First-principles data

Task: estimate the r2SCAN+D3(BJ) result for MgPt$_5$As (P4/mmm).
Answer: volume per atom 15.6 A^3/atom

Task: estimate the r2SCAN meta-GGA result for Ca$_6$InGaO$_2$ (Fm$\bar{3}$m).
Answer: average DOS within approximately ±0.4 eV of the Fermi level 0.520 states/eV per atom and highest zone-center phonon frequency of the computed cell 335.9 cm^-1

Q: What does HSE06 hybrid DFT give for MgSc$_3$O (Pm$\bar{3}$m) (sheared by +1.5% between the [110] and [001] axes)?
A: The average DOS within approximately ±0.2 eV of the Fermi level is 0.427 states/eV per atom, the E$_{strain}$ is 1.062 meV atom⁻¹ and the shearing stress (τ) is 1.262 GPa.

Task: estimate the optB88-vdW result for HfCu$_5$Al$_4$ (P4/mmm).
Answer: average DOS within approximately ±0.2 eV of the Fermi level 0.364 states/eV per atom

Q: What does BEEF-vdW give for BaSbO$_3$ (R$\bar{3}$) (biaxial ε$_∥$ = -2.25%, (11$\bar{2}$0) plane) (remark: without LO-TO splitting)?
A: The highest optical phonon frequency at Γ is 575 cm^-1.
In experiments on unstrained BaSbO3 (breathing-distorted cubic perovskite, Fm-3m), the highest zone-centre phonon is 672 cm⁻¹ (powder, Raman scattering).

Task: estimate the DFT (PBEsol) result for In3GaAs3Sb (R3m).
Answer: formation energy from the elements -0.18 eV/atom

Task: estimate the DFT (PBEsol) result for Cd$_4$HgS$_4$Te (Imm2).
Answer: bulk elastic modulus 56 GPa

Task: estimate the DFT (PBEsol) result for half-Heusler LaPdBi.
Answer: formation energy from the elements -0.99 eV/atom

Task: estimate the HSE06+D3(BJ) result for Sn$_3$GeS$_2$Se$_6$ (P3m1) (biaxial ε$_∥$ = -0.8%, (0001) plane).
Answer: calculated band gap 0.69 eV

Q: What does r2SCAN meta-GGA give for MoIr$_2$Si$_2$ (P$\bar{3}$m1)?
A: The ρλ figure of merit for c-axis transport is 10.23 10⁻¹⁶ Ω m².

Task: estimate the r2SCAN+D4 result for SrO$_3$ (Aea2) (remark: without LO-TO splitting).
Answer: highest optical phonon frequency at Γ 920 cm^-1

Q: What does SG4 give for AlB3P3As (Pm)?
A: The lowest optical phonon frequency at Γ (imaginary shown as negative) is 22.06 cm^-1.

Q: What does r2SCAN meta-GGA give for CsAlS2 (C2/c) (+2.4% uniaxial strain along [010])?
A: The distance from Cs to its farthest first-shell neighbor is 3.809 Å and the strain averaged over the two transverse directions is -0.560 %.

Q: What does DFT (PBEsol) give for BaCoPtP$_2$ (I$\bar{4}$m2) (lattice fixed to that of BaCoNiP$_2$)?
A: The lowest optical phonon frequency at Γ (imaginary shown as negative) is 95.04 cm^-1.

Task: estimate the r2SCAN+D3(BJ)+SOC result for CdHgZn$_2$Se$_4$ (P$\bar{4}$2m).
Answer: volume per atom 25.3 A^3/atom

Task: estimate the r2SCAN+rVV10 result for SnPbSeTe (Pmc2$_1$).
Answer: formation energy from the elements -0.46 eV/atom